Simulation summary

According to BEEF-vdW, Th3P4-type La3Se4 has a magnetic moment per atom of 0.1 μB/atom.
According to BLYP, BaV2O6·H2O (No. 19) (remark: it relaxed far from the starting structure) has an effective isotropic shear modulus μ of 13.5 GPa, an isotropic modulus of elasticity E of 31.4 GPa, a Poisson's ratio of a randomly oriented polycrystal of 0.164, an elastic modulus C11 of 44.6 GPa, an elastic modulus C12 of 9.4 GPa and an elastic modulus C13 of 6.8 GPa.
At the BEEF-vdW level, CsCdInTe3 (No. 15) shows a unit cell dimension a of 12.933 angstrom, a cell length b of 12.933 angstrom, a cell length c of 25.239 angstrom and an interaxial angle β of 97.36 deg.
At the vdW-DF-cx level, jadarite NaLiHSiB3O8 shows a theoretical minimum vertical gap between the valence and conduction bands of 5.45 eV.
At the optB86b-vdW level, Sr2ZnSn2OS6 (P-421m) shows a unit cell dimension a of 9.668 angstrom and a cell length c of 6.327 angstrom. In experiments on Sr2ZnSn2OS6 (P-421m), a = 9.664, c = 6.33 Å (tetragonal).
At the r2SCANh level, Co2Si (No. 62) (remark: in its own antiferromagnetic order) shows a magnetic moment per atom of 0.0 μB/atom.
According to DFT (LDA), rock salt HfN (No. 225) has a B_0 of 304 GPa. In experiments on it, the bulk modulus is 260 GPa.
According to rev-vdW-DF2, Heusler Co2FeGe (Fm-3m) has a unit cell dimension a of 5.696 angstrom. As measured, it has a = 5.743 Å (powder X-ray diffraction).
At the r2SCAN+rVV10 level, Ba2GdInSe5 (Cmc21) shows an E_coh of 4.69 eV per atom.
At the r2SCAN+rVV10 level, Ni2TaAl (Fm-3m) shows a formation energy of -0.5 eV per atom.
According to CAM-B3LYP, RbSb (P212121) (on the r2SCAN+rVV10 structure) has a theoretical minimum vertical gap between the valence and conduction bands of 3.49 eV. In the lab, it shows a band gap of 0.88 eV.
According to r2SCAN+D3, pyrite-type MnTe2 (No. 205) (remark: D3 may have made this false) has a unit cell dimension a of 6.885 angstrom. When it is measured, a = 6.943 Å.
At the DFT-HSE06 level, α-Zn3P2 shows a unit cell dimension a of 8.097 angstrom and a cell length c of 11.409 angstrom. Experiment gives it a = 8.12, c = 11.47 Å (D5_9 type).
At the PBE0 level, tephroite (Mn2SiO4) shows an effective isotropic shear modulus μ of 51.7 GPa, an isotropic modulus of elasticity E of 137 GPa, a Poisson's ratio of a randomly oriented polycrystal of 0.320, an elastic modulus C11 of 164 GPa, an elastic modulus C12 of 90.3 GPa and an elastic modulus C13 of 83.2 GPa. In the lab, it shows a shear modulus of 54.6 GPa (ultrasonic resonance) and a Poisson's ratio of 0.314 (olivine, single crystal, 298 K, Hill average of single-crystal constants, resonance).
At the r2SCAN0 level, CsTi3Bi5 (P6/mmm) shows a magnetic moment per atom of 0.0 μB/atom.
According to revPBE+D3, BaSm2Ti4O12 (No. 6) has a V/N of 12 Å^3/atom.
According to AM05, gamma-InSe (remark: it relaxed far from the starting structure) has a V/N of 46 Å^3/atom.
According to HSEsol, BaV2O5(SeO3) (Pnma) has a formation energy of -2.3 eV per atom.
At the DD-RSH-CAM level, zinc blende BP (on the r2SCAN structure) shows a theoretical E_gap of 1.9 eV. In experiments on it, the band gap is 2.0 eV (300 K).
At the PBE0 level, Ba3Sr2Ti5O15 (No. 12) (on the r2SCAN structure) shows a theoretical E_gap of 4.0 eV. Experiment gives Ba0.6Sr0.4TiO3 (alloy, Pm-3m) an optical gap of 3.1 eV (ceramic, UV-vis absorption).
At the DFT-r2SCAN level, Cs2MgGe3Se8 (P212121) shows a unit cell dimension a of 7.751 angstrom, a cell length b of 13.201 angstrom and a cell length c of 17.919 angstrom. Measurements on it find a = 7.663, b = 12.724, c = 17.772 Å (293 K, diffraction, on the paper's own axes).
According to PBE0, SmNbO4 (No. 15) has a static dielectric constant of 20. In experiments on it, the static permittivity is 17.3 (polycrystal, 95.6% dense, Hakki-Coleman microwave resonator).
According to DFT-r2SCAN, Li2SO4·H2O (P21) has a V/N of 10 Å^3/atom. Measurements on Li2SO4·H2O (P21) find a volume of 10.33 Å³/atom (diffraction).
According to RPBE, Hg3AsS4Br (No. 186) (remark: it relaxed far from the starting structure) has a theoretical minimum vertical gap between the valence and conduction bands of 1.85 eV.